Calculated properties

* WSnK2O6 (Fm-3m, #225): LAK ΔH_f -2.27 eV per atom
* AlInO3 (P6_3/mmc, #194), biaxially strained by +2% in the (10-10) plane: PET-OMAD-S (machine-learned potential) elastic strain energy 7.941 meV/atom, direction-averaged in-plane stress σ_ip (positive for tension) 5.680 GPa
* BiAgCs2Br6 (P4/mmm, #123), uniaxial strain ∥ [100]: +4.5%: GGA-PBEsol cell length c 11.28 angstrom, density 4.776 g/cc, average nearest-neighbor distance 2.985 angstrom, shortest bond length from Ag to its first coordination sphere 2.786 angstrom, longest Ag–X distance (X = first-shell neighbor) 2.937 angstrom, mean transverse normal strain -0.957 %
* IrSi (Pm-3m, #221): r²SCAN D(E) averaged from about 0.2 eV below to about 0.2 eV above E_F 1.096 states/eV per atom, average electron speed at the Fermi level 3.574 10⁵ m/s
* MoHfTe4, two-dimensional structure, lattice parameters set to TiMoTe4 values: GGA-PBEsol average nearest-neighbor distance 2.759 angstrom, thickness between the outermost atoms 3.999 angstrom, average of the 6 shortest interatomic distances from the Hf site 2.842 angstrom
* SnGeS4 (P-3m1, #164), shear strain of +3.38% between the [11-20] and [0001] directions: GW (G0W0 from PBE) calculated band-gap energy 1.24 eV
* ZrSiTe (P4/nmm, #129): GGA-PBEsol density 6.576 g/cc, average nearest-neighbor distance 2.772 angstrom, length of lattice vector a 3.700 angstrom, average of the 5 shortest interatomic distances from the Te site 3.028 angstrom [observed: density 6.309 g/cm³ (tetragonal, X-ray density from lattice parameters), a = 3.69, c = 9.496 Å (tetragonal, single crystal)]
* HfTi2O5 (Cm, #8): MACE-MPA-0 (machine-learned potential) lowest zone-center optical phonon frequency (negative if imaginary) 62.70 1/cm
* AlGa3P4 (Pmm2, #25), shear strain of +3.38% between the [100] and [010] directions: PBE0@PBE calculated smallest direct gap 2.852 eV
* Cu3AsSe3S (R3m, #160): revPBE ΔH_f 0.02 eV per atom
* Li2ReCl6 (R-3, #148): r2SCAN+rVV10 (remark: not the ground state; without LO-TO splitting) highest-frequency Γ mode without LO–TO splitting 353 1/cm
* Mg5Cd2O7 (I4/mmm), +3% biaxial strain in the (001) plane, other dimensions held: GGA-PBE average nearest-neighbor distance 2.136 angstrom, shortest bond length from Cd to its first coordination sphere 2.300 angstrom, longest Cd–X distance (X = first-shell neighbor) 2.353 angstrom
* ZrHf2Nb2N5 (Imm2): GGA-PBEsol D(E) averaged from about 0.2 eV below to about 0.2 eV above E_F 0.388 states/eV per atom
* AlScY6N8 (P2/m, #10), uniaxial strain ∥ [100]: +1.5%: PET-MAD-S 1.6 (machine-learned potential) volume 13.6 Å³/atom
* AlCu2ScO4 (P-3m1, #164): GGA-PBEsol lowest zone-center optical phonon frequency (negative if imaginary) 57.06 1/cm, mean electronic dielectric constant ε_∞ 5.899, isotropically averaged refractive index n(λ → ∞) 2.429, extraordinary minus ordinary refractive index -0.246
* PbCsIF2 (P4/mmm, #123): AM05 calculated smallest direct gap 1.979 eV
* CuPt-ordered In2PAs: PET-OMat-S (machine-learned potential) isotropic shear modulus μ (Hill approximation) 28.63 GPa, modulus of elasticity (Hill average) 72.72 GPa, elastic stiffness c11 96.86 GPa, elastic stiffness c12 33.60 GPa, elastic stiffness c13 27.54 GPa, elastic stiffness c33 103.6 GPa
* FeMgPbH6 (F-43m, #216): PBE0 calculated band-gap energy 3.21 eV
* In2Zn3S6 (P3m1, #156), under uniaxial strain of +2.25% in the [1-100] direction, other dimensions fixed: r2SCAN+D3(BJ) elastic strain energy 3.592 meV/atom, uniaxial stress (tension positive) 2.458 GPa
* ZrNbCN (P4/mmm, #123), at 8 GPa: GGA-PBEsol D(E_F) 0.339 states/eV per atom, average electron speed at the Fermi level 8.112 10⁵ m/s
* C15 Ni2La (Fd-3m, #227): GGA-PBE volume 16.7 Å³/atom [observed: volume 15.86 Å³/atom (diffraction)]
* ReNiS4 (P2/m, #10): GGA-PBEsol ΔH_f -0.38 eV per atom
* ZnMg2O3 (C2/m, #12), biaxially strained by -2% in the (010) plane: HSE06@PBE calculated smallest direct gap 5.142 eV
* Be4I5Br3 (P1, #1), -1.5% (001) biaxial strain, out-of-plane dimension fixed: r2SCAN+D3(BJ) hole eff. mass (directional harmonic avg.) 2.622 mₑ, elastic strain energy 1.172 meV/atom, direction-averaged in-plane stress σ_ip (positive for tension) -0.369 GPa